DFT results

crystal	symmetry	theory	result	experiment
Sc2Hf2O7	Cc	DFT (r2SCAN)	density 7.22 g/cm³; energy above competing phases 55 meV/atom; cohesive energy 7.47 eV/atom	-
strontium osmium technetium oxide (Sr3Os2Tc2O12)	Pm, monoclinic	DFT (r2SCAN)	calculated band gap 0.60 eV	-
praseodymium iron boride (Pr2Fe3B12)	Pmm2, orthorhombic	DFT (PBE)	formation energy -0.29 eV/atom	-
cesium yttrium gallium bromide (Cs2YGaBr6)	Fm-3m, cubic	r²SCAN+rVV10	formation energy -1.82 eV/atom	-
sodium manganese fluoride (NaMn2F5)	Cmcm, orthorhombic	r²SCAN+U	density 3.19 g/cm³; energy above competing phases 34 meV/atom	-
Fe9Rh3Si4	P-43m	DFT (PBE)	density 8.09 g/cm³; energy above competing phases 32 meV/atom; cohesive energy 5.36 eV/atom; states at Fermi level 0.31 per eV per atom	-
zirconium titanium sulfide (ZrTi2S6)	C2/m, monoclinic	r²SCAN+rVV10	formation energy -1.59 eV/atom	-
LiMnVO4	I-4	r²SCAN+U	net magnetic moment 0.00 μB/atom	-
tantalum iridium boride (Ta4IrB4)	C2/m, monoclinic	DFT (PBE)	formation energy -0.76 eV/atom	-
Li2TiO3	Cmc21	hybrid DFT (HSE06)	volume 11.1 Å³/atom	Li2TiO3 (C2/c): volume = 8.86 Å³/atom (diffraction)
sodium osmium oxide (NaOsO3)	R-3c, rhombohedral	DFT (r2SCAN)	bulk modulus 184 GPa	NaOsO3 (orthorhombic perovskite, Pnma): bulk modulus = 152 GPa (synchrotron XRD compression to 41 GPa)
LiAlS2	I-42d	DFT (PBE)	calculated band gap 3.62 eV	-
LiVMoF6	P42nm	r²SCAN+rVV10	formation energy -2.91 eV/atom	-
beta-hafnium nitride chloride	-	G₀W₀@r²SCAN (with r²SCAN's spin-orbit coupling added)	calculated least direct gap by G0W0 with spin-orbit coupling 3.80 eV; calculated excess of the least direct gap over the band gap by G0W0 with spin-orbit coupling 0.29 eV	-
potassium technetium thallium hydride (KTcTlH9)	P3m1, trigonal	DFT (r2SCAN)	volume 12.2 Å³/atom	-
vanadium nickel telluride (V6NiTe)	Pm-3, cubic	DFT (PBE)	formation energy -0.07 eV/atom	-
LaCu2O4	C2/c	DFT (r2SCAN)	density 6.51 g/cm³; energy above competing phases -16 meV/atom	-
niobium chromium germanide (NbCrGe)	P-62m, hexagonal	DFT (r2SCAN)	largest atomic moment 2.68 μB; magnetisation 0.59 T; size of the spin polarisation at Fermi level 69 %	-
V2Ni4Pt3Sn intermetallic	C2/m, monoclinic	DFT (PBE)	density 12.58 g/cm³; energy above competing phases 63 meV/atom; cohesive energy 5.28 eV/atom; states at Fermi level 0.67 per eV per atom	-
Gd(OH)2Cl	P21/m, monoclinic	DFT (PBE)	formation energy -2.07 eV/atom	-
AlCr2VO6	R3	r²SCAN+U	calculated least direct gap 1.61 eV	-
sodium zinc hydride (Na2ZnH4)	I-4, tetragonal	hybrid DFT (HSE06)	calculated least direct gap 5.21 eV	-
potassium magnesium indium antimonide (KMgInSb2)	I-4m2, tetragonal	r²SCAN+rVV10, from the elastic constants	longitudinal sound speed of a polycrystal 2.93 km/s; shear sound speed of a polycrystal 1.51 km/s; Debye temperature from the elastic constants 146 K	-
HfVCoAl intermetallic	F-43m, cubic	DFT (PBE)	calculated band gap 0.23 eV	-
ytterbium bismuth nitride (Yb3BiN)	Pm-3m, cubic	DFT (r2SCAN)	bulk modulus 68 GPa	-
Gd4Pt5	P-62m	DFT (PBE)	net magnetic moment 0.00 μB/atom	-
barium iridium zinc arsenide (Ba2IrZn3As4)	C2/m, monoclinic	DFT (PBE)	net magnetic moment 0.00 μB/atom	-
sodium tantalum nitride (NaTaN2)	R-3m, rhombohedral	r²SCAN+rVV10	formation energy -1.16 eV/atom	-
sinhalite (MgAlBO4)	-	PBE0	net magnetic moment 0.00 μB/atom	-
indium chromium oxide (In2Cr3O12)	R32, rhombohedral	r²SCAN+U	volume 17.6 Å³/atom	-
manganese(II) phosphide	P42/nmc, tetragonal	DFT (r2SCAN)	largest atomic moment 4.11 μB; magnetisation 0.00 T; lead of parallel spins over the best other order -263.7 meV per magnetic atom	-
Na2Zn(PO4)(OH)	P21/c, monoclinic	r²SCAN+rVV10	volume 11.5 Å³/atom	volume = 11.90 Å³/atom (298 K, diffraction)